First-principles data

With DFT-PBE, we obtain for auricupride (AuCu$_{3}$) an enthalpy of formation of -0.04 eV per atom. Measurements on it find a formation enthalpy of -0.07372 eV/atom (quoted from Orr). With DFT-PBEsol, we obtain for ordered Ge$_{1.5}$Si$_{1.5}$N$_{4}$ [P-6] (biaxial ε$_{∥}$ = +2%, (0001) plane) an electron effective mass m* of 0.35 mₑ. With PET-MAD-S 1.6+D3(BJ) (machine-learned potential), we obtain for ordered GaP$_{0.8}$As$_{0.2}$ [R3m] (remark: without LO-TO splitting) a maximum zone-center phonon frequency (no LO-TO splitting) of 386 cm^-1. With PET-OMAD-S (machine-learned potential), we obtain for TiMoN$_{2}$ [P-6m2] (in the ZrMoN$_{2}$ lattice) (remark: without LO-TO splitting) a maximum zone-center phonon frequency (no LO-TO splitting) of 503 cm^-1. With DFT-PBEsol, we obtain for Mn$_{2}$ZnAl [P4/mmm] a cell volume per atom of 12.8 A^3/atom. Calculations on Pt$_{3}$Sb [I4/mmm] (+0.75% shear deformation between [100] and [001]) with DFT-PBE (remark: doubtful) yield a D(E) averaged from about 0.2 eV below to about 0.2 eV above E$_{F}$ of 0.185 states/eV per atom. With MACE-MPA-0 (machine-learned potential), we obtain for ordered In$_{0.6}$Al$_{0.4}$As [Imm2] a lowest Γ-point phonon frequency excluding acoustic modes (imaginary reported as negative) of 44.68 cm^-1. Calculations on ordered ZnS$_{0.6}$Te$_{0.4}$ [R3m] (ε_[11-20] = -2%, uniaxial) with DFT (LDA) yield a cell volume per atom of 21.8 A^3/atom. Calculations on CaMgF$_{4}$ [P4/mmm] with GW (G₀W₀@PBE) yield a calculated E$_{g}$^dir of 10.02 eV. With DFT-PBE, we obtain for Ga$_{5}$AlN$_{4}$P$_{2}$ [Cm] (biaxial ε$_{∥}$ = +2%, (001) plane) a maximum first-shell Ga–neighbour separation r$_{max}$ of 2.323 Å and a lattice strain Δd/d$_{0}$ of the (001) planes of -1.416 %. With GW (G₀W₀@PBE), we obtain for potassium sulphide [Fm-3m] a calculated E$_{g}$ of 4.23 eV. With HSE06@PBE, we obtain for Cd$_{4}$SnSiO$_{8}$ [I-4] (ε_[001] = -1.5%, uniaxial) a calculated E$_{g}$ of 2.47 eV. Calculations on HfSi$_{3}$C$_{2}$Ge$_{2}$ [Cmm2] with DFT-r2SCAN yield a theoretical density of 5.594 g/cm³, an average nearest-neighbour interatomic distance of 2.056 Å, a lattice parameter a of 6.196 Å, a b lattice parameter of 7.462 Å, a unit-cell edge length c of 5.548 Å and a ⟨d$_{NN}$⟩ (Hf site, 4-fold coordination) of 2.416 Å. Calculations on YSc2N3 [I4/mmm] with BLYP yield a bulk modulus B$_{0}$ of 168 GPa. With optB88-vdW, we obtain for ordered Mg$_{0.5}$Zn$_{0.5}$O [P-4m2] (biaxial ε$_{∥}$ = +2.4%, (001) plane) a cell volume per atom of 12.4 A^3/atom. With revPBE+D3(BJ), we obtain for ordered AlAs$_{0.5}$Sb$_{0.5}$ [R3m] an elastic tensor component C$_{13}$ of 34.01 GPa, an elastic tensor component C$_{33}$ of 130.4 GPa and an elastic tensor component C$_{44}$ of 31.70 GPa.